Q: What does PET-OMAD-S (machine-learned potential) give for Mg₅Al₃ in Amm2?
A: The enthalpy of formation is 0.0 eV/atom.

Q: What does PET-OMAD-S (machine-learned potential) give for TiNb2Ru3 in P4/mmm?
A: The bulk elastic modulus is 230 GPa.

Task: estimate the GGA-PBEsol result for zinc-blende CdTe in F-43m.
Answer: mass per unit volume 5.799 g/cm³, mean nearest-neighbor separation 2.816 Å, lattice parameter a 6.502 Å and ⟨d⟩ from the Cd site to its 4 NNs 2.816 Å
When it is measured, the density is 5.86 g/cm³ (300 K) and a = 6.482 Å (zinc blende).

Task: estimate the r²SCAN result for Ru₂RhPt in I4/mmm.
Answer: single-crystal elastic constant C13 217.7 GPa, single-crystal elastic constant C33 480.3 GPa, single-crystal elastic constant C44 225.6 GPa, Drude ħω_p (rms average over x, y and z) 8.932 eV, basal-plane Drude plasma energy ħω_p 8.895 eV and ħω_p,c 9.006 eV

Task: estimate the GGA-PBEsol result for RbYS₂ in R-3m (-1% biaxial strain in the (0001) plane).
Answer: strain component in the direction normal to (0001) 0.627 %

Task: estimate the PET-OMAD-S (machine-learned potential) result for half-Heusler NbRuSb.
Answer: Poisson's ratio ν_H in the Hill approximation 0.337, polycrystalline P-wave velocity 5.220 km/s, v_t (polycrystal) 2.587 km/s and Debye temperature from elastic wave velocities 323.2 K

Task: estimate the MACE-MPA-0 (machine-learned potential) result for CaC2-type yttrium dicarbide (remark: without LO-TO splitting).
Answer: highest optical phonon frequency at Γ 1647 1/cm

Task: estimate the GFN1-xTB (tight binding) result for face-centered cubic palladium.
Answer: average volume per atom 16 Å3/atom
When it is measured, the volume is 14.75 Å³/atom (diffraction).

Task: estimate the LAK result for AlB₂N₂P in P3m1.
Answer: average volume per atom 10 Å3/atom

Q: What does rev-vdW-DF2 give for GaAl2N3 in I4/mmm?
A: The electron effective mass is 0.47 m_0.

Task: estimate the GGA-PBEsol result for TaGa2 in P6/mmm.
Answer: bulk elastic modulus 149 GPa

Q: What does r²SCAN give for CaZn₂Sb₂ in P-3m1 (remark: doubtful: the gap is so narrow that the bands may be crossed or inverted)?
A: The calculated bandgap energy is 0.1 eV.
Measurements on it find a band gap of 0.26 eV (polycrystal, thermal gap from the Seebeck maximum).

Task: estimate the PET-OMAD-S (machine-learned potential) result for zinc-blende gallium(III) antimonide in F-43m (+0.75% biaxial strain in the (110) plane).
Answer: strain energy 0.945 meV/atom and mean biaxial stress (tension positive) 0.715 GPa

Task: estimate the GGA-PBEsol result for NiAs-type SnCu.
Answer: near-Fermi-level density of states (DOS, window half-width ≈ 0.2 eV) 0.469 states/eV per atom, single-crystal elastic constant C11 74.90 GPa, single-crystal elastic constant C12 80.82 GPa, single-crystal elastic constant C13 77.90 GPa, single-crystal elastic constant C33 139.0 GPa and single-crystal elastic constant C44 -0.89 GPa

Q: What does GGA-PBEsol give for wurtzite cadmium(II) selenide in P6₃mc (-3% biaxial strain in the (0001) plane)?
A: The frequency of the lowest Γ-point optical mode (negative values denote imaginary frequencies) is 29.75 1/cm, the directionally averaged lattice thermal conductivity κ_L at 300 K is 5.388 W/mK, the in-plane (⊥ c) lattice thermal conductivity at 300 K is 4.622 W/mK, the phonon thermal conductivity along the c-axis at 300 K is 6.919 W/mK and the average κ_L at 300 K (isotopically pure) is 5.512 W/mK.
Experiment gives unstrained CdSe (P63mc) a thermal conductivity of 0.063 W/(cm K) (300 K). Experiment gives unstrained CdSe (hexagonal, point group 6mm, P63mc) a thermal conductivity of 6.2 W/(m K) (single crystal, in the basal plane, 293 K) and a thermal conductivity of 6.9 W/(m K) (single crystal, along c, 293 K).

Q: What does GGA-PBEsol give for ZrTiGe in R3m?
A: The Debye temperature from elastic wave velocities is 290.3 K.